First-principles data

According to DFT-r2SCAN, MnCr2CuN in P4/mmm (remark: without LO-TO splitting) has a maximum zone-center phonon frequency (no LO-TO splitting) of 605 1/cm.
According to DFT-PBEsol, cubic MoNb in Fd-3m, No. 227 has a lowest optical-branch frequency at the BZ center (negative for an imaginary mode) of 208.8 1/cm, an electron-phonon coupling constant λ of 0.311 and an electronic mean free path at T = 300 K of 13.64 nm.
At the optB88-vdW level, orthorhombic Ag3CaGa2 in Cmmm, No. 65 (+2% (001) biaxial strain) shows a density of states within about 0.2 eV of the Fermi energy of 0.372 states/eV per atom.
At the DFT-HSE06 level, Cs2KMoBrF5 in I4mm shows a V/N of 24.4 Å³/atom.
According to DFT (LDA), Cd2SiGeP2Bi2 in C2 has a formation energy from the elements of 0.10 eV atom⁻¹.
According to DFT-r2SCAN, corundum-type gallium sesquioxide (+2% (10-10) biaxial strain) has a calculated bandgap energy of 3.13 eV. In experiments on unstrained Ga2O3 (α, corundum, R-3c), the band gap is 5.1 eV.
According to mBEEF, tetragonal AgGa2KS4 in I-42m, No. 121 has a V/N of 24.5 Å³/atom.
According to DFT-r2SCAN, La2NiAg in R3m has an a of 4.170 angstrom, a unit-cell parameter c of 22.19 angstrom, a crystal density of 6.624 g/cm^3 and a ⟨dNN⟩ of 2.946 angstrom.
At the DFT-r2SCAN level, Fr3LuF6 in I4/m shows an εs of 10.4.
According to WC, monoclinic CaCdS3Sr in C2/c, No. 15 has a formation energy from the elements of -1.63 eV atom⁻¹.
At the rigid-ion Morse (force field) level, Ruddlesden-Popper Ba2ZrO4 in I4/mmm (+2% uniaxial strain along [100]) shows a V/N of 17.3 Å³/atom. Measurements on unstrained Ba2ZrO4 (I4/mmm) find a volume of 17.16 Å³/atom (diffraction).
At the DFT-HSE06 level, tetragonal trinickel silicide in I4/mmm, No. 139 (remark: doubtful: it includes the strain energy of another functional's geometry) shows an energy per atom referenced to the Pm-3m structure of 32.47 meV per atom.
According to MACE-MPA-0 (machine-learned potential), La2NiCu in Amm2 has a V/N of 24.1 Å³/atom.
According to DFT-r2SCAN, TiAuIn in F-43m has a formation energy from the elements of -0.39 eV atom⁻¹.
At the PET-OMAD-S (machine-learned potential) level, AgAlS2 in P3m1 (+1% biaxial strain in the (10-10) plane) (remark: without LO-TO splitting) shows a maximum zone-center phonon frequency (no LO-TO splitting) of 439 1/cm.
According to HSE06+BSE, trigonal F2HfO6P2 in P-3m1, No. 164 has a binding energy E_bind of the lowest momentum-direct exciton of 1.564 eV, a spectral position of the lowest-energy bright exciton of 5.793 eV and an index of refraction n at a wavelength of 589 nm accounting for electron-hole attraction of 1.637.